Simulation summary

- Co2GeSi (Pmn21): PBE volume 12.4 Å³/atom
- NiPtPdTiSi4 (Pm, No. 6), m/n superlattice, m = 1, n = 1: rSCAN (remark: doubtful: the average over energy may be far from the value at the Fermi level itself, and can even change the other way) density of states within about 0.4 eV of the Fermi level 0.469 states/eV per atom
- HfN (P6_3/mmc, No. 194): PBEsol volume 11.5 Å³/atom [measured: HfN (Fm-3m): volume = 11.53 Å³/atom (diffraction)]
- BiSbSe3, sheet, two layers, parallel, Se over Se: PBE+D3(BJ) (remark: doubtful) ionization potential 5.49 eV
- Mg3AsP (P-3m1, No. 164), m/n superlattice, m = 2, n = 2: GLLB-SC calculated band gap 2.37 eV
- MoCrAlC (P63mc): PBE calculated band gap 0.00 eV
- InBiSeTe2, sheet, 2L, parallel, top-layer Te over bottom-layer Se: PBE+D3(BJ) (remark: doubtful) ionization potential 5.44 eV
- Li2BSb (Fm-3m): PET-OMat-S (machine-learned potential) formation energy 0.40 eV/atom